Computed values

crystal	space group	system	functional	remark	highest optical phonon frequency at Γ [1/cm]	measured
GaAl2PN4	I-42m	-	PET-OMat-S (machine-learned potential)	without LO-TO splitting	853	-
anatase TiO2	I41/amd	+1.5% biaxial strain in the (110) plane	DFT (PBEsol)	without LO-TO splitting	624	unstrained TiO2 (anatase, I41/amd): highest zone-centre phonon 639 cm⁻¹ (powder, Raman)
La-Zn compound LaZn	Pm-3m	-	PET-OMat-S (machine-learned potential)	without LO-TO splitting	113	-
Ta2RhAl5	P4/mmm	-	r2SCAN meta-GGA	without LO-TO splitting	350	-
CuMgPdSn	F-43m	-	PET-OMAD-S (machine-learned potential)	without LO-TO splitting	245	-
defect chalcopyrite HgAl2Se4	I-4	-	PET-OMAD-S (machine-learned potential)	without LO-TO splitting	370	-
marcasite-type RuAs2	Pnnm	-	DFT (PBEsol)	without LO-TO splitting	306	-
rubidium lutetium sulfide RbLuS2	R-3m	-	DFT (PBEsol)	without LO-TO splitting	280	-
fluorite-type PtAl2	Fm-3m	-	DFT (PBEsol)	without LO-TO splitting	299	-
AlB2-type ScB2	-	-	CHGNet 0.3.0 (machine-learned potential)	without LO-TO splitting	569	-
L21 ScCu2In	-	-	DFT (PBEsol)	without LO-TO splitting	239	-
indium aluminum phosphide InAlP2	P3m1	-	r2SCAN+D4	without LO-TO splitting	424	-
wurtzite ZnO	P63mc	-	DFT (PBEsol)	without LO-TO splitting	532	highest zone-centre phonon 552 cm⁻¹ (the silent B1 mode, at 10 K, by inelastic neutron scattering, on a single crystal)
Al2AsSb	P-4m2	+2% biaxial strain in the (001) plane, other dimensions held	DFT (PBE)	without LO-TO splitting	335	-
Hf-Al compound HfAl2	P6/mmm	-	PET-MAD-S 1.6 (machine-learned potential)	without LO-TO splitting	391	-
zinc-blende BeTe	-	-	DFT (PBEsol)	without LO-TO splitting	473	BeTe (F-43m): highest zone-centre phonon 461 cm⁻¹ (film, Raman scattering)